Calculated properties

* TiF (space group R-3m), +2% biaxial strain in the (0001) plane, other dimensions held: rVV10 computed energy band gap 0.00 eV
* SrCu2O3 (space group Pmmn), -1.5% [001] uniaxial strain: HSE12s computed energy band gap 0.00 eV
* Hg2IrCu3 (space group R-3m): DFT (PBEsol) computed energy band gap 0.00 eV
* Sc3InN4 (space group P4/mmm): HSEsol computed energy band gap 1.30 eV
* Ni7Cu (space group Fm-3m), lattice parameters set to Ni7Ag values: PBEsol+DMFT computed energy band gap 0.00 eV
* Ti2Ru4RhAl3 (space group P4mm): MVS computed energy band gap 0.00 eV
* SrHgC2O6 (space group R-3): DD-RSH-CAM computed energy band gap 5.75 eV
* Zr2VC3 (space group P4/mmm), lattice parameters set to Ta2VC3 values: hybrid DFT (HSE06) computed energy band gap 0.00 eV
* MgInAlO4 (space group R3m), under uniaxial strain of +2% in the [0001] direction, other dimensions fixed: hybrid DFT (HSE06) computed energy band gap 4.15 eV
* Hf4ZnAlC2 (space group P-6m2): HISS+SOC computed energy band gap 0.00 eV
* Y3GaO6 (space group Cmc21): DFT-LDA computed energy band gap 3.65 eV; vs lab value: band gap = 5.49 eV (powder, UV-visible absorption)
* Ti2Pt2NiCuZn2 (space group P-4m2): hybrid DFT (HSE06) computed energy band gap 0.00 eV
* AlIn2GaO6 (space group P-6m2): CAM-B3LYP computed energy band gap 6.72 eV
* RbCsAg4P2 (space group I-4m2): AM05 computed energy band gap 1.05 eV
* YTi3 (space group Cmcm), lattice parameters set to ScTi3 values: hybrid DFT (HSE06) computed energy band gap 0.00 eV
* InAlP2 (space group I-42d), ε_biax = +3% in the (001) plane, all other strains zero: rVV10 computed energy band gap 1.02 eV; vs lab value: In0.5Al0.5P (zincblende random alloy, F-43m): smallest direct gap = 2.6 eV (film, low-temperature optical absorption)
* K2ScF5 (space group P4/mmm): hybrid DFT (HSE06) computed energy band gap 8.31 eV
* LaBiAl2O6 (space group Imm2): WC (remark: doubtful: the result may owe much to the strain of another method's geometry) computed energy band gap 3.31 eV
* LiVN2 (space group I-42d): DFT (PBEsol) computed energy band gap 1.37 eV
* weberite-type La3TaO7: GW (G0W0 from r2SCAN) computed energy band gap 5.39 eV; vs lab value: band gap = 4.6 eV (orthorhombic weberite)
* LuScV2O8 (space group I-4m2): HISS computed energy band gap 5.21 eV
* KNaTl2I4 (space group P2/m), -3% [100] uniaxial strain: GW (G0W0 from r2SCAN) computed energy band gap 4.50 eV
* TiSiC2 (space group R3m), ε_biax = +2% in the (0001) plane, all other strains zero: hybrid DFT (HSE06) computed energy band gap 1.80 eV
* YSc2InN4 (space group Pmm2): SCAN0 computed energy band gap 2.84 eV
* CoSn2 (space group Fm-3m), -1% (001) biaxial strain: r2SCAN+rVV10+SOC computed energy band gap 0.00 eV
* HfPd2Mg (space group P63/mmc): hybrid DFT (HSE06) computed energy band gap 0.00 eV
* Si2SSe3 (space group Cm): HSE12s computed energy band gap 2.91 eV
* CsAgPtF6 (space group P312): hybrid DFT (HSE06) computed energy band gap 4.26 eV
* L12 NbRu3 (space group Pm-3m): HISS computed energy band gap 0.00 eV; vs lab value: NbRu3 (phase not stated): band gap = 0 eV (a metal, no gap)
* MgCdO2 (space group Pmmn): hybrid DFT (HSE06) computed energy band gap 2.35 eV
* CdZn3Se4 (space group P3m1), lattice parameters set to CdZn3S4 values: AM05 computed energy band gap 1.24 eV; vs lab value: CdZn3Se4 (alloy, F-43m): band gap = 2.46 eV (film, 15 K, photoluminescence)
* Ag3TaSe2Te2 (space group Cmm2): evGW0@r2SCAN computed energy band gap 2.51 eV